Fe₄MnCoPt₄Ni₂ [P4mm, no. 99] | PBEsol | cell volume per atom: 13 Å^3/atom
In₃GaAsSb₃ [R3m, no. 160] | HSE06 | calculated band-gap energy: 0.0 eV
TaAu₃ intermetallic [Pmmn, no. 59] | PBEsol | a: 4.686 Å | b-axis length: 6.030 Å | lattice parameter c: 4.783 Å | crystal density: 18.96 g/cm3 | avg. NN distance r_NN: 2.778 Å
CrAu₃ intermetallic [Pm-3m, no. 221], -1% biaxial strain in the (001) plane | LDA (remark: doubtful) | magnetocrystalline anisotropy energy E_MCA (positive favors an easy axis): 0.074 meV atom⁻¹
AlBP₂ [R3m, no. 160], on the lattice of AlBAs2 | PBEsol | G_H: 57.39 GPa | Hill-averaged Young's modulus: 130.4 GPa | C11: 129.9 GPa | C12: 21.24 GPa | C13: 14.93 GPa
Cr2Se2ClI [Pmm2] | rev-vdW-DF2 | ΔE_f: -0.7 eV/atom
rutile NbO₂ | MACE-MPA-0 (machine-learned potential) | cell volume per atom: 12 Å^3/atom; vs expt.: NbO2 (I41/a): volume 11.72 Å³/atom (diffraction)
chromium nickel phosphide (CrNi₆P) [P4/mmm, no. 123] | PBEsol+DMFT | calculated band-gap energy: 0.0 eV
AuIn₂AsS₂ [I-4m2, no. 119] | LDA | cell volume per atom: 24 Å^3/atom
osmium phosphide (OsP) [Pnma, no. 62] | r2SCAN | cell volume per atom: 14 Å^3/atom
gold silver sulfide (AuAgS₄) [P2/c, no. 13], +3% biaxial strain in the (001) plane | PBEsol | cell volume per atom: 20 Å^3/atom
Mg₃Sn₅ intermetallic [Pmmm, no. 47] | r²SCAN+rVV10 | calculated band-gap energy: 0.0 eV
Ba₂RhPdSn₄ intermetallic [Amm2, no. 38], at 6 GPa | r2SCAN | N(E) within ~0.2 eV of E_F: 0.407 states/eV per atom
rubidium osmium sulfide (Rb₃OsS₄) [I4/mmm, no. 139] | PBEsol | net magnetic moment μ: 0.1 μB per atom
titanium nitride (Ti₄N₃) [Cmmm, no. 65] | PET-MAD-S 1.6 (machine-learned potential) (remark: without LO-TO splitting) | highest phonon wavenumber at q = 0 (without LO–TO splitting): 631 cm^-1
MnAgGa2Te4 [I-42m] | LDA | N(E) within ~0.2 eV of E_F: 0.365 states/eV per atom | electron spin polarization in an energy window around E_F: -76.60 % | largest on-site spin moment: 3.704 μ_B
francium sodium lithium sulfide (Fr₂NaLiS₂) [P-4m2, no. 115] | PBEsol | C13: 17.67 GPa | C33: 27.44 GPa | C44: 12.65 GPa | polycrystalline Poisson's ratio ν (Hill average): 0.274 | longitudinal sound speed in the polycrystalline material: 2.729 km/s | speed of sound (shear waves, polycrystal): 1.521 km/s
TaV₅ intermetallic [P-3m1, no. 164] | PET-OMat-S (machine-learned potential) | C44: 33.39 GPa | polycrystalline Poisson's ratio ν (Hill average): 0.443 | longitudinal sound speed in the polycrystalline material: 4.777 km/s | speed of sound (shear waves, polycrystal): 1.527 km/s | θ_D from the mean sound velocity: 213.3 K
mercury chloride (HgCl₂) [Pnma, no. 62], +4.5% biaxial strain in the (100) plane | HSE06+D3 (remark: doubtful: two programs disagree under rev-vdW-DF2) | cell volume per atom: 31 Å^3/atom; vs expt.: unstrained HgCl2 (Pnma): volume 27.37 Å³/atom (diffraction)
HfPtNi4 [F-43m] | PET-OMat-S (machine-learned potential) | cell volume per atom: 13 Å^3/atom
Cd₅SnSe₄Te₂ [Pmm2, no. 25] | BLYP | N(E) within ~0.4 eV of E_F: 0.303 states/eV per atom
Co₄ZnAl₃ intermetallic [P4/mmm, no. 123] | HSE06 | calculated band-gap energy: 0.0 eV
CrSn2O6 [P42/mnm], -2.4% uniaxial strain along [110], other dimensions held | HSE06 | largest on-site spin moment: 2.049 μ_B
HgGaSe2 [I4/mcm], at 2 GPa | GAM | cell volume per atom: 27 Å^3/atom
BaFeRhO6 [P312], at 4.5 GPa | PBEsol+SOC (remark: doubtful) | N(E) within ~0.2 eV of E_F: 0.275 states/eV per atom | largest on-site spin moment: 1.740 μ_B | largest magnitude of the atomic orbital moment μ_L: 0.014 μ_B
Pt7Ni4 [P-1] | PBEsol | electron spin polarization in an energy window around E_F: -32.41 % | largest on-site spin moment: 0.724 μ_B
Tl₃AsO₄ [P-43n, no. 218] | r2SCAN | crystal density: 7.791 g/cm3 | avg. NN distance r_NN: 2.091 Å | a: 6.844 Å | mean Tl-site bond distance (CN = 4): 2.725 Å
Li₂BaSiO₄ [I-42m, no. 121], -1% biaxial strain in the (100) plane | r2SCAN | calculated band-gap energy: 5.5 eV
Na₂TiFCl₄ [P4/mmm, no. 123] | PBEsol+DMFT | maximum long-time d-shell magnetic moment in the paramagnetic phase: 0.981 μ_B | max. d-shell μ_inst: 1.329 μ_B
C₁₂H₈O₂S [C2/c, no. 15], at 1.5 GPa | GAM | directional harmonic mean hole mass ⟨1/m_h*⟩⁻¹: 2.618 m0
Ta4MoSSe9 [R3m], -1.2% biaxial strain in the (0001) plane | BEEF-vdW | N(E) within ~0.4 eV of E_F: 0.527 states/eV per atom
Pd4CdAg2 [Immm] | SevenNet-0 (machine-learned potential) | cell volume per atom: 17 Å^3/atom